Within SOGGA11-X, KNaLiAg3P2 (R3m) is found to have a calculated bandgap energy of 2.56 eV.

Within LDA, Li₃AgI₄ (#25) is found to have a calculated bandgap energy of 2.74 eV.

Within PET-OMat-S (machine-learned potential), CuGaSiSe₄ (#40) is found to have a bulk modulus K of 35 GPa.

Within MACE-MPA-0 (machine-learned potential), Cd4GeSiO8 (P2/m) is found to have a softest optical mode frequency at q = 0 (negative if unstable) of 79.03 cm-1.

BiTlSeTe (#187) was studied in LDA, where its volume equals 30.0 Å3/atom.

Fe₅Ir (#65) was studied in PET-OMat-S (machine-learned potential), where its formation enthalpy equals -0.03 eV/atom.

K2SeF2Cl4 (I4/mmm) was studied in r²SCAN, where its volume equals 23.8 Å3/atom.

C₄F₆ (#166) (+2% biaxial strain in the (0001) plane) was studied in HSE06+D3, where its softest optical mode frequency at q = 0 (negative if unstable) equals -39.92 cm-1.

When B2O3 (phase not stated) is measured, the formation enthalpy is -1272.8 kJ/mol (298 K, crystalline). B₂O₃-II was studied in r²SCAN, where its formation enthalpy equals -2.53 eV/atom.

Within N12, Sc₃Sn₂N₄ (#166) is found to have a volume of 15.7 Å3/atom.

Within r²SCAN, CsAuF₄ (#123) is found to have a formation enthalpy of -1.82 eV/atom.

TaRuPd4 (F-43m) (on the lattice of TaRuNi4) was studied in r²SCAN, where its mean distance to the closest neighbouring atom equals 2.462 angstrom and its mean distance between the palladium site and the 6 closest atoms equals 2.332 angstrom.

Within r²SCAN, Bi₂RuTiO₆ (#12) is found to have a unit-cell edge length a of 6.006 angstrom, a cell parameter along the b axis of 5.432 angstrom, a c of 7.813 angstrom, a D_calc of 8.654 g/cm³, a mean distance to the closest neighbouring atom of 2.034 angstrom and a lattice parameter β (conventional cell) of 93.44 degrees.

Within HSE, WMoRuCu (Pmm2) (remark: doubtful: it includes the strain energy of another functional's geometry) is found to have a formation enthalpy of 0.23 eV/atom.

In experiments on unstrained BaSi2 (P-3m1), the volume is 25.20 Å³/atom (diffraction). EuGe2-type BaSi₂ (+1.5% biaxial strain in the (11-20) plane) was studied in GGA-PBEsol, where its volume equals 25.0 Å3/atom.

Ga₅NAs₃Sb (#160) was studied in GGA-PBEsol, where its electronic DOS in a window of about ±0.2 eV centered on the Fermi energy equals 0.089 states/eV per atom.

Within HSE, Pb2Cd2SnSe5 (P-1) (P-1 order with 50% unlike pairs) is found to have a calculated bandgap energy of 0.80 eV.

Within PBEsol+DMFT, Sc₃Ni₂Ag (#123) is found to have a largest persistent d-electron local moment in the paramagnet of 0.065 μB, an instantaneous d-shell moment (maximum over sites) of 1.017 μB and a QP mass enhancement of 1.107.

MnN₂Se₂ (#12) (spins parallel) was studied in rMS-RPBEl, where its net magnetization equals 0.58 μB/atom.

Within mBEEF, Co₃Ni₂Si₅ (#123) is found to have an electronic DOS in a window of about ±0.2 eV centered on the Fermi energy of 0.322 states/eV per atom, a near-EF spin polarization of -32.19 % and a maximum spin magnetic moment on a single atom of 0.911 μB.

As₂STe₂ (#166) was studied in r2SCAN+rVV10, where its formation enthalpy equals -0.06 eV/atom.

Within GGA-PBEsol, Hf5Bi2N3 (R-3m) (on the lattice of Hf5In2N3) is found to have an electronic DOS in a window of about ±0.2 eV centered on the Fermi energy of 0.441 states/eV per atom.

C₆H₂₈N₆S₆Pb₂ (#2) was studied in r²SCAN (remark: doubtful: the cell isn't fully relaxed), where its softest optical mode frequency at q = 0 (negative if unstable) equals 31.66 cm-1.

UWB₄ (#65) was studied in HSE, where its calculated bandgap energy equals 0.00 eV.

Within r2SCAN+SOC, KRuO3 (P21/m) is found to have a net magnetization of 0.20 μB/atom.

Mn₆Si (#166) was studied in GGA-PBEsol, where its net magnetization equals 0.68 μB/atom.

La3Mg4Y (P4/mmm) (on the lattice of Sr3Mg4Y) was studied in r²SCAN, where its bulk modulus K equals 23 GPa.

Within GGA-PBEsol, Hf₂PdO (#63) (on the lattice of Hf2PdN) is found to have a calculated bandgap energy of 0.00 eV.

Zr₂MoC₂ (#187) (on the lattice of Ti2MoC2) was studied in HSE, where its electronic DOS in a window of about ±0.2 eV centered on the Fermi energy equals 0.201 states/eV per atom.

Within GGA-PBEsol, LiCuPb2Cl6 (R3) is found to have a strong-absorption edge at α = 10 × 10⁴ cm⁻¹ of 3.014 eV, a power reflection coefficient at 589 nm of 16.73 %, a refractive index at 589 nm of 2.384, an imaginary part of the refractive index at 589 nm of 0.000, a refractive index at 193 nm of 1.763 and an imaginary part of the refractive index at 193 nm of 1.373.

Mg₄CuGa (#97) (+2.4% biaxial strain in the (110) plane, other dimensions held) was studied in r²SCAN, where its mean distance to the closest neighbouring atom equals 2.769 angstrom, its shortest Cu–neighbor distance in the first coordination shell equals 2.667 angstrom and its maximum distance from Cu to its first-shell neighbors equals 2.837 angstrom.

Experimentally, CdGeAs2 (I-42d) has a formation enthalpy of -64.8 kJ/mol, or -0.168 eV/atom. CdGeAs₂ (#115) was studied in r²SCAN, where its formation enthalpy equals -0.08 eV/atom.